Calculated properties

Task: estimate the GGA-PBE result for Gd2Be2O4Te in C222.
Answer: average volume per atom 14.2 Å^3/atom

Q: What does r²SCAN give for CePt2Sn2 in P4/nmm?
A: The average volume per atom is 22.5 Å^3/atom.
When it is measured, the volume is 21.79 Å³/atom (diffraction).

Task: estimate the r²SCAN result for TaNiAl in Pnma.
Answer: average volume per atom 14.2 Å^3/atom

Task: estimate the r²SCAN result for Eu2O2Te in I4/mmm.
Answer: average volume per atom 21.2 Å^3/atom
In experiments on it, the volume is 19.88 Å³/atom (diffraction).

Q: What does r2SCAN+rVV10 give for Ba3Sn2O5(OH)4 in C2/m?
A: The average volume per atom is 11.9 Å^3/atom.

Task: estimate the GGA-PBE result for scandium aluminate perovskite.
Answer: average volume per atom 9.5 Å^3/atom
Measurements on ScAlO3 (Pnma) find a volume of 9.30 Å³/atom (diffraction).

Task: estimate the r²SCAN result for YNi5Ge2Si in Cmcm.
Answer: average volume per atom 14.0 Å^3/atom

Q: What does r2SCAN+U give for LiNi2FeO4 in I-4m2?
A: The average volume per atom is 8.9 Å^3/atom.

Q: What does PBE+U give for FeF2 (ferrous fluoride) in C2/m?
A: The average volume per atom is 12.8 Å^3/atom.
As measured, FeF2 (P42/mnm) has a volume of 12.16 Å³/atom (diffraction).

Task: estimate the r²SCAN result for Na3Mn4P4 in P4mm.
Answer: average volume per atom 19.8 Å^3/atom

Task: estimate the GGA-PBE result for CsAuTe in Pmma.
Answer: average volume per atom 45.4 Å^3/atom
When it is measured, the volume is 39.55 Å³/atom (diffraction).

Q: What does GGA-PBE give for bütschliite K2Ca(CO3)2?
A: The average volume per atom is 14.4 Å^3/atom.
Experiment gives it a volume of 13.76 Å³/atom (diffraction).